| crystal | space group | case | lab value | functional | remark | result |
|---|---|---|---|---|---|---|
| ScGa2Al2N5 | R3m | -0.5% biaxial strain in the (0001) plane | - | GW (G0W0@HSE06) | - | calculated Eg (direct) 4.177 eV |
| SrNiF₆ | R-3m | P = 12 GPa | SrNiF6 (R-3m) at ambient pressure: a = 7.074, c = 6.656 Å (diffraction) | HSE06 | - | cell parameter a 6.813 Å; cell parameter along the c axis 6.436 Å; theoretical density 5.012 g/cm^3; mean NN distance 1.842 Å; minimum distance from Ni to its nearest neighbors 1.741 Å; longest Ni bond length in the first coordination shell 1.741 Å |
| LuO₂ | P-1 | - | - | PET-OMAD-S (machine-learned potential) | - | cell volume per atom 13 Å³/atom |
| C54 titanium disilicide | Fddd | - | - | TASK | - | density of electronic states g(E) within roughly 0.2 eV on either side of the Fermi level 0.319 states/eV per atom |
| PdPbS₄ | C2/m | same cell size and shape as PdSnS₄ | - | r2SCAN+D3(BJ) | - | calculated Eg (direct) 0.913 eV |
| NaLi2BiBr6 | R-3 | - | - | PBEsol | - | orientationally averaged effective hole mass (harmonic average) 1.880 m₀; G_VRH 7.87 GPa; Young's modulus (Voigt–Reuss–Hill average) 19.81 GPa; c11 33.64 GPa; c12 10.98 GPa |
| Hf₃TiSe₅Te₃ | P3m1 | P = 4 GPa | - | HISS | - | density of electronic states g(E) within roughly 0.4 eV on either side of the Fermi level 0.164 states/eV per atom |
| In3Al2N2P3 | R3m | +2.4% uniaxial strain along [1-100] | - | N12-SX | - | calculated band gap 0.0 eV |
| KLaSn2O6 | Imm2 | - | - | MACE-MPA-0+D3(BJ) (machine-learned potential) | without LO-TO splitting | top zone-centre optical mode 722 cm^-1 |
| vacancy-ordered double perovskite rubidium hexachlorotitanate | Fm-3m | - | - | LDA | - | average electronic part of the relative permittivity 3.428; mean long-wavelength refractive index 1.852; optical anisotropy Δn (ne − no) 0.000 |
| TiTaNb₂Mo₄ | R-3m | - | - | WC | - | density of electronic states g(E) within roughly 0.2 eV on either side of the Fermi level 0.936 states/eV per atom |
| tantalum monoxide | P4/nmm | - | - | HSE06 | - | density of electronic states g(E) within roughly 0.2 eV on either side of the Fermi level 0.543 states/eV per atom; average vF 4.521 10⁵ m/s |
| W2Nb2CN3 | Amm2 | - | - | HSE06 | - | density of electronic states g(E) within roughly 0.2 eV on either side of the Fermi level 0.211 states/eV per atom |
| In₂AlPSb₂ | I-4m2 | - | - | rSCAN | - | E_form -0.3 eV/atom |
| GeSi₈C | R3m | (10-10) plane strained biaxially by +0.5% | - | GFN1-xTB (tight binding) | - | cell volume per atom 20 Å³/atom |
| CaYPt2 | P4/mmm | - | - | BLYP | - | calculated band gap 0.0 eV |
| ordered Hf₀.₇₅Zr₀.₂₅N | P4/mmm | - | - | PBEsol | - | bulk modulus K 281 GPa |
| Hf₂Ir₂BiSb | P-4m2 | - | - | r2SCAN-L | - | cell volume per atom 22 Å³/atom |
| Mg5TiSn2 | C222 | on the lattice of Mg5TiAl2 | - | r2SCAN | - | total magnetic moment per atom 0.2 μ_B/atom |
| Tl₃InP₂Sb₂ | C2 | same cell size and shape as Tl₃InP₂Bi₂ | - | r2SCAN | - | mean NN distance 2.705 Å; average Sb-site bond length (4 nearest neighbors) 2.909 Å |
| CBrN | Pmmn | P = 2 GPa | CBrN (Pmmn) at ambient pressure: highest zone-centre phonon = 2190 cm⁻¹ (polycrystal, 78 K, Raman) | rVV10 | without LO-TO splitting | top zone-centre optical mode 2169 cm^-1 |
| Ba₂ZnWS₆ | Fm-3m | - | - | PET-MAD-S 1.6 (machine-learned potential) | - | bulk modulus K 74 GPa |
| ScSeF | P6₃/mmc | - | - | PBEsol | - | minimum optical phonon frequency ω_min at the Γ point (imaginary modes negative) 95.48 cm^-1 |
| MgMoRh₂ | P4/mmm | - | - | BLYP | - | density of electronic states g(E) within roughly 0.2 eV on either side of the Fermi level 0.780 states/eV per atom |
| Eu₄AgAs | Cmmm | - | - | r2SCAN+SOC | - | total magnetic moment per atom 5.0 μ_B/atom |
| monoclinic HfO2 | P21/c | -3.6% uniaxial strain along [100] | unstrained HfO2 (monoclinic, P21/c): thermal conductivity = 1.14 W/(m K) | PBEsol | - | minimum optical phonon frequency ω_min at the Γ point (imaginary modes negative) 133.1 cm^-1; direction-averaged lattice contribution to the thermal conductivity at 300 K 13.97 W/(m·K); average lattice thermal conductivity of the isotopically pure crystal at 300 K 14.03 W/(m·K) |
| CaLiP | P6₃/mmc | - | - | HSE06 | - | Debye temperature from elastic constants 544.9 K |
| ZnTaPt₂ | Pmm2 | - | - | MS2 | doubtful: it includes the strain energy of another functional's geometry | E_form -0.5 eV/atom |
| B2 VRu | - | - | volume = 13.37 Å³/atom (diffraction) | LDA | - | cell volume per atom 13 Å³/atom |
| Ca₂PtO₄ | Cmmm | - | - | r2SCAN | - | cell volume per atom 15 Å³/atom |
| lithium thiogallate | I-42d | same cell size and shape as LiAlS₂ | unstrained LiGaS2 (Pna21): band gap = 3.93 eV (300 K, optical absorption) | HSE06 | - | calculated Eg (direct) 4.294 eV |
| zinc-blende GaAs | F-43m | - | thermal conductivity = 0.46 W/(cm K) (high resistivity) | r2SCAN | - | direction-averaged lattice contribution to the thermal conductivity at 300 K 43.76 W/(m·K); average lattice thermal conductivity of the isotopically pure crystal at 300 K 44.90 W/(m·K) |